First-principles data

crystal & symmetry & method & result & expt. \\
\hline
yttrium tungsten oxide (Y$_{2}$W$_{2}$O$_{7}$) & R3m & Boltzmann equation in r²SCAN & share of the lattice thermal conductivity that is tunnelling between modes at 300 K by the Boltzmann equation in r2SCAN 35.98 %; mean width of the phonons, as a share of their frequency, at 300 K by the Boltzmann equation in r2SCAN 6.18 % & - \\
LaNiAg intermetallic & Cmcm & r²SCAN, with independent particles & film's extinction coefficient k at 248 nm 2.20; film's refractive index n at 248 nm 1.39 & - \\
UH₈C₆O₆ & No. 2 & r2SCAN meta-GGA & density 2.91 g/cm³; energy above competing phases 119 meV/atom; cohesive energy 5.14 eV/atom & - \\
brownmillerite-type C2A & - & r²SCAN+rVV10 & formation energy -3.36 eV per atom & Ca2Al2O5 (phase not stated): formation enthalpy = -704 kcal/mol (298 K) \\
thallium gallium selenide (TlGaSe$_{3}$) & P2$_{1}$/c & strained cells' levels (r²SCAN, without spin-orbit coupling) & holes' deformation potential 0.9 eV & - \\
inverse trirutile Cr2WO6 & P42/mnm & harmonic phonons (r²SCAN+U+rVV10, with PBEsol+U's Born charges) & lowest optical phonon at Γ (negative if imaginary) by r2SCAN+U 96 cm⁻¹; highest phonon at Γ without the LO shift by r2SCAN+U 867 cm⁻¹; lowest phonon among the waves that double the cell (negative if imaginary) by r2SCAN+U 70 cm⁻¹; most imaginary phonon (negative, or 0 if there is none) by r2SCAN+U 0 cm⁻¹; top of the phonon spectrum by r2SCAN+U 867 cm⁻¹; mean phonon frequency by r2SCAN+U 419 cm⁻¹ & - \\
strontium titanium oxide & Amm2 & the Bethe-Salpeter equation (on r²SCAN's bands) & binding energy of the lowest singlet exciton by the Bethe-Salpeter equation 0.239 eV; height of the first bright exciton above the lowest singlet 7 meV; separation of the lowest singlet from the first that isn't dark 7 meV; total oscillator strength of the first bright exciton 0.96 per nm³; best-polarised oscillator strength of the first bright exciton 2.9 per nm³; height of the lowest singlet exciton above the lowest triplet 14.1 meV & - \\
ordered HgGe$_{0.5}$Si$_{0.5}$P$_{2}$ & I-4 & r2SCAN meta-GGA & shear modulus 43 GPa; Young's modulus 109 GPa & - \\
Zr3Be2B4 & P-62m & r2SCAN meta-GGA & formation energy -0.80 eV per atom & - \\
Ta2CoSi2 & C2/m & r2SCAN meta-GGA & bulk modulus 230 GPa & - \\
BaThCd$_{4}$ intermetallic & P6/mmm & phonons alone in r²SCAN, at 300 K & mean free path of electrons at 300 K in r2SCAN 4.8 nm & - \\
HgGa$_{2}$GeAs$_{4}$ & I-42m & r²SCAN+rVV10 & bulk modulus 69 GPa & - \\
theta-aluminium oxide & - & HSE06, without spin-orbit coupling & computed band gap in the photodiode 6.57 eV & - \\
beryllium telluride & F-43m & DD-RSH-CAM with spin-orbit coupling & computed band gap 2.61 eV & band gap = 2.7 eV (zincblende) \\
LaCuAl$_{3}$ intermetallic & I4mm & r2SCAN meta-GGA & volume 19.6 Å³ per atom & - \\
HfTi3N2 & Amm2 & phonons alone in r²SCAN, at 300 K & mean free path of electrons at 300 K in r2SCAN 5.2 nm & - \\